Q: What does BEEF-vdW give for Hf2GaP in Cmcm, No. 63?
A: The volume is 18.4 Å³/atom.

Q: What does DFT-HSE06 give for SrHfPdAs2 in I-4m2?
A: The formation energy is -1.13 eV/atom.

Task: estimate the DFT-PBEsol result for TiPt6Si4 in P-6m2, No. 187.
Answer: volume 14.8 Å³/atom

Q: What does DFT-HSE06 give for Fe6Co2NiSi3 in Imm2, No. 44?
A: The magnetic moment is 1.50 μB/atom.

Experiment gives unstrained BaGeO3 (hexagonal) a refractive index of 1.678 (at 589 nm, least principal value).
Q: What does DFT-PBEsol give for barium germanate in R-3, No. 148 (-0.5% equibiaxial strain in (11-20))?
A: The lowest optical phonon at the zone centre (negative if imaginary) is 100.7 cm⁻¹, the mean electronic relative permittivity is 4.226 and the long-wavelength refractive index (mean over directions) is 2.056.

Task: estimate the WC result for IrO2 in P42/mnm (+2% uniaxial strain along [100], other dimensions held).
Answer: density of states within about 0.2 eV of the Fermi level 0.501 states/eV per atom

Q: What does DFT-HSE06 give for Ti3WRu4 in P4/mmm?
A: The calculated band gap is 0.00 eV.

Task: estimate the DFT-r2SCAN result for KBa2SbO5 in Immm, No. 71.
Answer: static dielectric constant 16.9

Q: What does DFT-HSE06 give for Al4N3P in P3m1, No. 156 (at p = 12 GPa)?
A: The lowest optical phonon at the zone centre (negative if imaginary) is 96.93 cm⁻¹.

Q: What does LAK give for Na2LiFe3O6 in C2/m, No. 12?
A: The magnetic moment is 1.25 μB/atom.

Task: estimate the DFT-PBEsol result for TiNiGe in Pnma, No. 62 (uniaxial [010] strain of +2%, laterally clamped).
Answer: lowest optical phonon at the zone centre (negative if imaginary) 105.2 cm⁻¹

Task: estimate the CHGNet 0.3.0 (machine-learned potential) result for Pb2MgSnTe4 in R3m (+2% biaxial strain in the (11-20) plane, other dimensions held) (remark: without LO-TO splitting).
Answer: highest zone-center phonon 142 cm-1

Task: estimate the DFT-r2SCAN result for GaSb3As4 in P-3m1, No. 164 (with the lattice vectors of GaAl3As4).
Answer: density of states within about 0.2 eV of the Fermi level 0.375 states/eV per atom

Q: What does DFT-r2SCAN give for Mg5Ni in P4/mmm, No. 123?
A: The resistivity at 300 K is 5.9 μΩ cm.

Experimentally, PtS2 (P-3m1) has a volume of 18.26 Å³/atom (diffraction).
Task: estimate the MACE-MPA-0+D3(BJ) (machine-learned potential) result for 1T-platinum disulfide.
Answer: volume 18.3 Å³/atom

Q: What does DFT-r2SCAN give for ordered HgTe0.75S0.25 in P-43m, No. 215?
A: The volume is 33.1 Å³/atom.